formula, space group, case, method, remark, result, experiment
rhombohedral bismuth indium arsenide (BiInAs2), R3m, -, PBEsol, -, density of states within about 0.4 eV of the Fermi level 0.475 states/eV per atom, -
zinc-blende CdSe, -, -, PET-MAD-S 1.6 (machine-learned potential), -, bulk modulus 48 GPa, CdSe (P63mc): bulk modulus 53.4 GPa
orthorhombic Ge2AsP, Aem2, 2:2 superlattice, LDA, -, density of states within about 0.4 eV of the Fermi level 0.268 states/eV per atom, -
cubic Laves phase TiCo2, -, -, r2SCAN, -, density of states within about 0.4 eV of the Fermi level 1.321 states/eV per atom, -
tetragonal intermetallic TaFe2Ni2Zn, P-4m2, 2:2 superlattice, PBEsol, -, net moment 0.31 μB per atom, -
orthorhombic AlGaSSe2, Pmm2, 2:2 superlattice, HSE06, -, volume 27.7 Å³ per atom, -
rhombohedral titanium platinum sulfide (TiPt2S6), R-3, -, MS-B86bl, doubtful: it includes the strain energy of another functional's geometry, energy of formation -0.54 eV per atom, -
Zr2V3W, R-3m, -, PBEsol, -, volume 16.5 Å³ per atom, -
rhombohedral intermetallic Ta3Nb3Pt2, R32, 1:1 superlattice, LDA, doubtful: it includes the strain energy of another functional's geometry, energy of formation -0.40 eV per atom, -
trigonal NbSeS, P3m1, 3:3 superlattice, r²SCAN+D3(BJ), -, bulk modulus 50 GPa, -
trigonal HfRh2AsP, P3m1, 1:1 superlattice, PET-OMat-S (machine-learned potential), -, shear modulus (Hill average) 51.90 GPa; Young's modulus (Hill average) 140.4 GPa; highest zone-centre vibration of the computed cell 337.0 cm⁻¹; Poisson's ratio (Hill average) 0.353; longitudinal speed of sound in a polycrystal 4.828 km/s; transverse speed of sound in a polycrystal 2.304 km/s, -
rock-salt ZrC, Fm-3m, -, MS2, -, density of states within about 0.4 eV of the Fermi level 0.151 states/eV per atom, -
Sr3NBi, P63/mmc, -, PBEsol, -, volume 28.8 Å³ per atom, -
β-V2N, -, -, PBEsol, -, volume 10.2 Å³ per atom, -
orthorhombic Li2GeTe3, Imm2, -, HSE06, -, energy of formation -0.60 eV per atom, -
orthorhombic yttrium cobalt germanide (YCo2Ge), Cmcm, -, PBEsol, -, volume 15.6 Å³ per atom, -
BaCaAg4, Pmmm, 1 + 1 superlattice, PBEsol+D3(BJ), doubtful: it relaxed to a cell whose proportions differ from the given one's by over 8%, reflectance at 589 nm 60.59 %; refractive index at 589 nm 1.818; extinction coefficient at 589 nm 3.242; refractive index at 193 nm 0.922; extinction coefficient at 193 nm 1.514, -
NbSeTe, -, "sheet, two layers, parallel, Se over a hollow", LDA, doubtful, work function 5.33 eV, -
tetragonal intermetallic BaMg2AuZn, I4mm, -, r²SCAN-L, -, density of states within about 0.4 eV of the Fermi level 0.655 states/eV per atom, -
monoclinic MoWAg2CuAl3, Pm, 2:2 superlattice, OFR2, "doubtful: the average over energy may be far from the value at the Fermi level itself, and can even change the other way", density of states within about 0.4 eV of the Fermi level 0.597 states/eV per atom, -
monoclinic HfZrCSi, Pm, -, r2SCAN, -, density 8.291 g/cm³; mean distance to the nearest neighbour 2.301 Å; lattice constant a 4.989 Å; lattice constant b 3.354 Å; lattice constant c 7.506 Å; β of the conventional cell 98.88 °, -
tetragonal Si2SnGe, P-4m2, 1:1 superlattice, MACE-MPA-0 (machine-learned potential), -, volume 24.5 Å³ per atom, -
tetragonal intermetallic MnCo2Al2Ga2, P4mm, 1:1 superlattice, PET-OMat-S (machine-learned potential), -, shear modulus (Hill average) 70.32 GPa; Young's modulus (Hill average) 179.7 GPa; highest zone-centre vibration of the computed cell 377.7 cm⁻¹; Poisson's ratio (Hill average) 0.278; longitudinal speed of sound in a polycrystal 5.941 km/s; transverse speed of sound in a polycrystal 3.297 km/s, -
trigonal Hf6Ge2N, P-31m, -, PET-MAD-S 1.6 (machine-learned potential), -, shear modulus (Hill average) 48.07 GPa; Young's modulus (Hill average) 126.9 GPa; elastic constant C11 172.2 GPa; elastic constant C12 71.45 GPa; elastic constant C13 89.83 GPa; elastic constant C33 222.4 GPa, -
cubic cobalt gallium germanide (Co2GaGe), Fm-3m, -, BEEF-vdW, doubtful: it includes the strain energy of another functional's geometry, energy of formation -0.13 eV per atom, -
3R-WSe2, R3m, -, r²SCAN+rVV10, -, density 9.133 g/cm³; mean distance to the nearest neighbour 2.530 Å; lattice constant a 3.302 Å; lattice constant c 19.74 Å; mean distance from W to its 6 nearest neighbours 2.531 Å, "WSe2 (hexagonal, P63/mmc): density 9 g/cm³"
hexagonal hafnium ruthenium silicide (HfRuSi), P-6m2, -, PBEsol, -, density of states within about 0.4 eV of the Fermi level 0.679 states/eV per atom; shear modulus (Hill average) 66.82 GPa; Young's modulus (Hill average) 180.4 GPa; elastic constant C11 336.9 GPa; elastic constant C12 233.8 GPa; elastic constant C13 102.2 GPa, -
Sr2AgHgBi2, P3m1, 2 + 2 superlattice, PBEsol, -, volume 30.4 Å³ per atom, -
monoclinic CaBiSbO4, Cm, 1:1 superlattice, r2SCAN, doubtful: it includes the strain energy of another functional's geometry, energy of formation -1.90 eV per atom, -
rhombohedral Sc4CuAuZnAl, R3m, 1:1 superlattice, r2SCAN, -, density of states within about 0.4 eV of the Fermi level 0.706 states/eV per atom, -
orthorhombic intermetallic Fe3Pt, Pmmn, -, PBEsol, doubtful, density of states within about 0.4 eV of the Fermi level 1.310 states/eV per atom; spin polarisation near the Fermi level 18.78 %; largest spin moment on one atom 2.066 μB, "Fe3Pt (Cu3Au type, Pm-3m): ordered moment 2.7 μB (for Fe, 4.2 K, atomically ordered)"
orthorhombic lead sulfide (PbS2), Pnnm, -, GW (G₀W₀@HSE06), -, theoretical band gap 1.33 eV, -